fluorite-type AuAl2: calculated and measured properties

### Melting point
| source | value | notes |
|---|---|---|
| r2SCAN meta-GGA | 1417 K | calculated |
| GGA-PBEsol | 1210 K | calculated |
| expt. | 1061 °C, or 1334 K | congruent, Smith thermal analysis |
| expt. | 1060 °C, or 1333 K | CaF2 type |

### Band gap
| source | value | notes |
|---|---|---|
| DFT-LDA | 0.00 eV | calculated |
| LDA (VWN) | 0.00 eV | calculated |
| GGA-PBEsol | 0.00 eV | calculated |
| GW (G0W0@PBE) | 0.00 eV | calculated |
| revPBE+D3(BJ) | 0.00 eV | calculated |
| r2SCAN meta-GGA | 0.00 eV | calculated |
| HSE06 hybrid DFT | 0.00 eV | calculated |
| HSE12+SOC | 0.00 eV | calculated |
| PBE+D3(BJ) | 0.00 eV | calculated |
| GGA-PBE | 0.00 eV | calculated |
| r²SCAN+SOC | 0.00 eV | calculated |
| LDA (VWN)+SOC | 0.00 eV | calculated |
| HSEsol | 0.00 eV | calculated |
| PBEsol+D3 | 0.00 eV | calculated |
| expt. | 0 eV | a metal, no gap |

### Lattice constant a
| source | value | notes |
|---|---|---|
| GGA-PBEsol | 6.001 Å | calculated |
| r2SCAN meta-GGA | 6.007 Å | calculated |
| DFT-LDA | 5.954 Å | calculated |
| GGA-PBE | 6.057 Å | calculated |
| expt. | 6 Å | face-centred cubic |
| expt. | 6.012 Å | fluorite |
| expt. | 6.01 Å | fluorite type |

### Density
| source | value | notes |
|---|---|---|
| GGA-PBE | 7.496 g/cm³ | calculated |
| DFT-LDA | 7.89 g/cm³ | calculated |
| r2SCAN meta-GGA | 7.68 g/cm³ | calculated |
| revTPSS | 7.7 g/cm³ | calculated |
| GGA-PBEsol | 7.71 g/cm³ | calculated |
| expt. | 7.5 g/cm³ | C1 |
| expt. | 7.71 g/cm³ | fcc, X-ray density from lattice constant |

### Superconducting temperature
| source | value | notes |
|---|---|---|
| r2SCAN meta-GGA | 0 K | calculated |
| PBEsol with spin–orbit coupling | 0 K | calculated |
| expt. | 0.1605 K | - |

### Debye temperature
| source | value | notes |
|---|---|---|
| GGA-PBE | 285.5 K | calculated |
| SevenNet-l3i5 (machine-learned potential) | 213.2 K | calculated |
| PET-MAD-S 1.6 (machine-learned potential) | 285.6 K | calculated |
| PET-OMat-S (machine-learned potential) | 85.08 K | calculated |
| r²SCAN+D4 | 310.7 K | calculated |
| DFT-LDA | 306.6 K | calculated |
| PET-OMAD-S (machine-learned potential) | 276.7 K | calculated |
| PBEsol+D3(BJ) | 299.4 K | calculated |
| r2SCAN meta-GGA | 309.6 K | calculated |
| WC | 285.9 K | calculated |
| GGA-PBEsol | 297 K | calculated |
| r²SCAN+D3(BJ) | 311.4 K | calculated |
| SevenNet-0 (machine-learned potential) | 198.3 K | calculated |
| optB88-vdW | 282.9 K | calculated |
| expt. | 192 K | from 197Au recoil-free fraction, Mössbauer recoil-free fraction |

### Formation energy
| source | value | notes |
|---|---|---|
| WC | -0.465 eV/atom | calculated |
| optPBE-vdW | -0.455 eV/atom | calculated |
| r2SCAN meta-GGA | -0.483 eV/atom | calculated |
| GGA-PBE | -0.434 eV/atom | calculated |
| HSE06 hybrid DFT | -0.459 eV/atom | calculated |
| RPA@r²SCAN | -0.437 eV/atom | calculated |
| PET-OMat-S (machine-learned potential) | -0.438 eV/atom | calculated |
| DFT-LDA | -0.501 eV/atom | calculated |
| rSCAN | -0.482 eV/atom | calculated |
| PBE+D3(BJ) | -0.396 eV/atom | calculated |
| revPBE | -0.383 eV/atom | calculated |
| vdW-DF | -0.421 eV/atom | calculated |
| SevenNet-l3i5 (machine-learned potential) | -0.444 eV/atom | calculated |
| GGA-PBEsol | -0.46 eV/atom | calculated |
| expt. | -30.2 kcal/mol, or -0.437 eV/atom | formation enthalpy, 298 K |

### Volume
| source | value | notes |
|---|---|---|
| rSCAN | 18.07 Å³/atom | calculated |
| revTPSS | 18.05 Å³/atom | calculated |
| HSE12+SOC | 17.96 Å³/atom | calculated |
| revPBE | 18.98 Å³/atom | calculated |
| GGA-PBE | 18.53 Å³/atom | calculated |
| BEEF-vdW | 18.75 Å³/atom | calculated |
| RPBE | 18.98 Å³/atom | calculated |
| HSE06 hybrid DFT | 18.15 Å³/atom | calculated |
| vdW-DF | 19.56 Å³/atom | calculated |
| PW91 | 18.59 Å³/atom | calculated |
| RPBE+D3 | 18.11 Å³/atom | calculated |
| SOGGA | 17.88 Å³/atom | calculated |
| r2SCAN meta-GGA | 18.09 Å³/atom | calculated |
| DFT-LDA | 17.66 Å³/atom | calculated |
| expt. | 18.00 Å³/atom | diffraction |

### Resistivity at 300 K
| source | value | notes |
|---|---|---|
| the Boltzmann equation for a metal (on r²SCAN's electron-phonon coupling, with PBEsol's spin-orbit correction) | 7.16 μΩ cm | calculated |
| GGA-PBEsol | 5.769 μΩ cm | calculated |
| r2SCAN meta-GGA | 5.991 μΩ cm | calculated |
| PBEsol with spin–orbit coupling | 6.9 μΩ cm | calculated |
| expt. | 8 μΩ cm | - |
| expt. | 7.9 μΩ cm | face-centred cubic |